DFT results

* FeHgC4N4S4 in I-4, neutral interstitial H (H_i), 28-atom supercell, elemental reference states: DFT-r2SCAN (remark: doubtful: it includes the strain energy of another functional's geometry) ΔE_f 0.49 eV
* Mo2WTa3 in Cmmm: DFT-r2SCAN E_f -0.09 eV/atom
* V2Ni2O7 in C2/c: DFT-r2SCAN (remark: not the ground state) net magnetic moment μ 0.36 Bohr magnetons per atom
* SnIn3Au3 in R-3: PET-OMat-S (machine-learned potential) atomic volume 25.6 Å^3/atom
* GeS in Amm2, neutral missing Ge atom (VGe) (4-fold site), 24 atoms/cell: DFT (LDA) D(E) averaged from about 0.4 eV below to about 0.4 eV above E_F 0.297 states/eV per atom
* Ga2Ir2Ta2Zr in R-3m, (10-11) surface, thickness t = 7.4 Å: DFT-HSE06 D(E) averaged from about 0.2 eV below to about 0.2 eV above E_F 0.440 states/eV per atom
* oP10-FeB4: DFT-HSE06 atomic volume 7.0 Å^3/atom; vs measured: volume = 7.28 Å³/atom (diffraction)
* Y5Ge4 in C2/m: DFT-HSE06 atomic volume 23.8 Å^3/atom; vs measured: Y5Ge4 (Pnma): volume = 24.04 Å³/atom (298 K, diffraction)